Ag2AuAl intermetallic in P4/mmm was studied in SOGGA (remark: without LO-TO splitting), where its highest phonon wavenumber at q = 0 (without LO–TO splitting) equals 260 1/cm.

GaAlPt2NiTi in Pmm2 (Pmm2 order with 0% unlike pairs) was studied in HSE06, where its computed VBM–CBM gap equals 0.00 eV.

the barium gold copper arsenide Ba2AuCuAs2 in P-6m2 (at 2 GPa) was studied in PBEsol, where its electronic DOS in a window of about ±0.2 eV centered on the Fermi energy equals 0.133 states/eV per atom.

Within r2SCAN, Cu2Se3 in Immm is found to have an electronic DOS in a window of about ±0.2 eV centered on the Fermi energy of 0.339 states/eV per atom.

hexagonal Mn5Ge3 in P63/mcm was studied in PBEsol, where its a-axis lattice constant equals 7.023 Å, its unit cell dimension c equals 4.883 Å, its ρ equals 7.843 g cm⁻³, its nearest-neighbor distance averaged over all atoms equals 2.424 Å, its d_min(Mn–first shell) equals 2.418 Å and its distance from manganese to the furthest atom in its first coordination sphere equals 2.985 Å. When Mn5Ge3 (P63/mcm) is measured, a = 7.184, c = 5.053 Å (hexagonal D8_8 (Mn5Si3 type), 300 K, diffraction).

Within SevenNet-l3i5 (machine-learned potential), Ti3Ag3Ni2 intermetallic in R-3m is found to have a G_VRH of 33.42 GPa, an E_VRH of 92.08 GPa, a single-crystal elastic constant C11 of 187.4 GPa, a single-crystal elastic constant C12 of 116.1 GPa, a single-crystal elastic constant C13 of 76.42 GPa and a single-crystal elastic constant C33 of 214.3 GPa.

Within r2SCAN, the molybdenum iridium silicide MoIr3Si5 in P3m1 is found to have a compression modulus of 212 GPa.

ordered Cd0.25Mg0.5Zn0.25S in P3m1 (P3m1 order with 10% unlike pairs) was studied in HSE06, where its relative energy taking the P3m1 atomic ordering with 20% unlike-species pairs as zero equals 0.747 meV per atom.

MnCr2TiSe6 in R3 was studied in r2SCAN, where its ΔHf equals -0.92 eV atom⁻¹.

Al3In2N5 in Immm (on the lattice of Sc3In2N5) was studied in SevenNet-0 (machine-learned potential) (remark: without LO-TO splitting), where its highest phonon wavenumber at q = 0 (without LO–TO splitting) equals 577 1/cm.

Within r2SCAN, BaLaN in P4/nmm is found to have a V/N of 32.2 Å³ per atom.

Within HSE03, Mo in Fm-3m is found to have an electronic DOS in a window of about ±0.2 eV centered on the Fermi energy of 1.070 states/eV per atom and an average vF of 6.104 10⁵ m/s.